Calculated properties

Crystal; Symmetry; Functional; net magnetization [μB/atom]; measured
Fe2P; #189; r2SCAN meta-GGA; 1.04; saturation moment per atom 0.9567 μB (hexagonal Fe2P type, magnetisation)